Calculated properties

MgCa₃O₄ [Pmmm, #47] / r²SCAN / volume: 12.8 Å³/atom
Hg₄SeS₃ [P4̄3m, #215] / PET-OMat-S (machine-learned potential) / volume: 27.9 Å³/atom
Na3SbS4 [I-43m] / GGA-PBEsol / volume: 22.4 Å³/atom [measured: Na3SbS4 (P-421c): volume = 23.39 Å³/atom (diffraction)]
In₂Ni [I4/mcm, #140] / r²SCAN / volume: 18.5 Å³/atom
Sc3InN4 [I4/mmm], -2% uniaxial strain along [001] / GGA-PBEsol / volume: 11.4 Å³/atom
Ba3Ca2As4 [C2/m] / PET-MAD-S 1.6 (machine-learned potential) / volume: 32.9 Å³/atom
RuZr₃ [Immm, #71] / r²SCAN / volume: 20.1 Å³/atom
Sr4Se2BrCl3 [Cm] / PET-OMAD-S+D3(BJ) (machine-learned potential) (remark: doubtful: it relaxed to a cell whose proportions differ from the given one's by over 8%) / volume: 28.2 Å³/atom
Sc2TiN3 [Immm] / r2SCAN+SOC / volume: 10.6 Å³/atom
Sc4AuAg3 [P4/mmm] / GGA-PBEsol / volume: 19.2 Å³/atom
zinc metagermanate [C2/c, #15] / MACE-MPA-0 (machine-learned potential) / volume: 12.5 Å³/atom
Mn [Fm-3m] / MEAM (force field) / volume: 12.5 Å³/atom [measured: Mn (I-43m): volume = 12.20 Å³/atom (diffraction)]
lead hafnate [Ima2, #46] / GGA-PBEsol / volume: 14.9 Å³/atom [measured: PbHfO3 (Pbam): volume = 14.12 Å³/atom (diffraction)]
Hf4N3 [I4/mmm] / PET-MAD-S 1.6 (machine-learned potential) / volume: 13.2 Å³/atom
VMg₃O₄ [P2/c, #13] / HISS / volume: 9.4 Å³/atom
Ba2La4SO7 [R3m] / r²SCAN / volume: 21.6 Å³/atom
MgZn2S3 [I-4m2] / GGA-PBEsol / volume: 20.2 Å³/atom
Zn₄HgSeTe₄ [R3m, #160] / DFT-LDA / volume: 27.5 Å³/atom
ZrTl₂Cl₄IBr [Cm, #8], +1.5% biaxial strain in the (001) plane / PET-OMat-S (machine-learned potential) / volume: 35.7 Å³/atom
Re₃N [P6̄m2, #187] / HSE / volume: 12.0 Å³/atom
GaAl₂In₃P₆ [C2/m, #12] / PET-OMat-S (machine-learned potential) / volume: 18.8 Å³/atom
WC-type zirconium monosulfide / PET-MAD-S 1.6 (machine-learned potential) / volume: 18.1 Å³/atom [measured: ZrS (P4/nmm): volume = 19.88 Å³/atom (diffraction)]
dihafnium silicide [P6₃/mmc, #194] / r²SCAN / volume: 18.2 Å³/atom
ZnP2 [Pna21] / MS-PBEl / volume: 19.9 Å³/atom [measured: ZnP2 (P41212): volume = 19.99 Å³/atom (diffraction)]
Ga₂Pd₂ScBa [P3̄m1, #164] / SCAN+rVV10 / volume: 21.6 Å³/atom
tetragonal YNbO4 [I41/a], -1.5% uniaxial strain along [001] / r²SCAN / volume: 12.2 Å³/atom [measured: unstrained YNbO4 (C2/c): volume = 12.36 Å³/atom (diffraction)]
B19 WIr [Pmma], -1.5% biaxial strain in the (100) plane / MS1 / volume: 14.3 Å³/atom [measured: unstrained WIr (Pmma): volume = 14.78 Å³/atom (diffraction)]
NaBr [P42/mnm] / MS1 / volume: 35.9 Å³/atom [measured: NaBr (Fm-3m): volume = 26.65 Å³/atom (305 K, diffraction)]
ZrHf₂Se₂Te₄ [P3m1, #156], +1.6% uniaxial strain along [11-20] / HSE06+D3(BJ) / volume: 27.0 Å³/atom
NiAs-type CoS [P63/mmc] / HSE03 / volume: 12.3 Å³/atom [measured: volume = 12.66 Å³/atom (diffraction)]
Au₅Nb [Cmmm, #65] / GGA-PBEsol / volume: 17.1 Å³/atom
Sr2SeS5 [P1] / r²SCAN / volume: 25.7 Å³/atom